{"formula": "Ge2P2Te5", "sg": "P-3m1", "xc": "HSE06@PBE", "calculated band gap [eV]": 0.4}
{"formula": "W3TaFe8 intermetallic", "sg": "#156", "xc": "PBE", "remark": "doubtful", "net moment [μB/atom]": 0.3}
{"formula": "SnGeSb4Te8", "sg": "Cm", "xc": "PBEsol", "mean distance from the Te site to its first shell of neighbours [Å]": 3.021}
{"formula": "Tl2As2SnS6", "sg": "P-3", "case": "+1.5% uniaxial strain along [0001], other dimensions held", "xc": "PBE", "mean distance to the nearest neighbour [Å]": 2.480, "shortest distance from Tl to its first shell of neighbours [Å]": 3.213, "longest distance from Tl to its first shell of neighbours [Å]": 3.663}
{"formula": "Zr2Fe2AsI", "sg": "R3m", "case": "at 10 GPa", "xc": "MACE-MPA-0 (machine-learned potential)", "volume [Å³/atom]": 16}
{"formula": "barium zirconium tin oxide Ba6ZrSnO2", "sg": "#123", "case": "+2% strain applied along the [001] axis", "xc": "LDA", "volume [Å³/atom]": 31}
{"formula": "alpha-Sn", "sg": "Fd-3m", "xc": "LAK", "remark": "without LO-TO splitting", "top optical phonon [cm-1]": 180, "lab value": "Sn (diamond cubic (alpha-Sn), Fd-3m): highest zone-centre phonon 198 cm⁻¹ (film, 300 K, Raman spectroscopy)"}
{"formula": "Mn3Ni9Ga4 intermetallic", "sg": "#123", "case": "(001) biaxial strain, ε = +1.6%", "xc": "PBE", "strain normal to the (001) plane [%]": -2.417}